| formula | space group | case | functional | result | observed |
|---|---|---|---|---|---|
| CdGaSbS | R3m | - | r²SCANh | calculated least direct gap 0.99 eV; calculated band gap with spin-orbit coupling 0.78 eV; density 5.17 g/cm³; energy above competing phases 14 meV/atom | - |
| hafnium lead carbide MAX phase | - | - | r²SCAN | shear modulus 82 GPa; Young's modulus 205 GPa | - |
| Al₂Te₂Se | Cc | temperature: 600, bands: hse06, carriers: electrons, doping: 19 | derived from AMSET without the carriers' screening of phonons (r²SCAN's bands fitted to HSE06's, with spin-orbit coupling), and from the phonons' Boltzmann equation (r²SCAN+rVV10) | peak figure of merit with electrons at 600 K for the lattice scaled from 300 K 0.67 | - |
| As4O5Cl2 | P21/c | - | an optimally tuned hybrid (PBE-based) | tuned share of exact exchange at short range 41.8 %; spread of the Wannier function that it's tuned on 1.39 Å² | - |
| Tl₂CdGeTe₄ | I-42m | - | r²SCAN+rVV10 | lattice thermal conductivity in its best direction at 300 K by the Boltzmann equation in r2SCAN 0.57 W/(m K) | - |
| AcOCl | P4/nmm | - | r²SCAN | bulk modulus 71 GPa | - |
| tetragonal hafnium oxide | - | - | r²SCAN, of the electrons alone, at long wavelengths | birefringence 0.109; refractive index 2.175 | HfO2 (phase not stated): refractive index 1.95 (infrared) |
| Y9Al5S21 | R3 | - | r²SCAN | density 3.63 g/cm³; energy above competing phases 7 meV/atom; cohesive energy 5.34 eV/atom | - |
| MoGeAs(20-3) surface | C2/m | - | r²SCAN | work function 4.78 eV | - |
| aluminum arsenite (AlAsO₃) | Pnma | - | r²SCAN | calculated band gap 4.03 eV | - |
| Zr4PbC3 | R-3m | - | r²SCAN | volume 15.9 Å³ per atom | - |
| CdZn₄Se₅ | I-4m2 | - | r²SCAN+rVV10 | calculated least direct gap 1.59 eV | Cd0.2Zn0.8Se (alloy, zincblende, F-43m): band gap 2.37 eV (film, 300 K, spectroscopic ellipsometry) |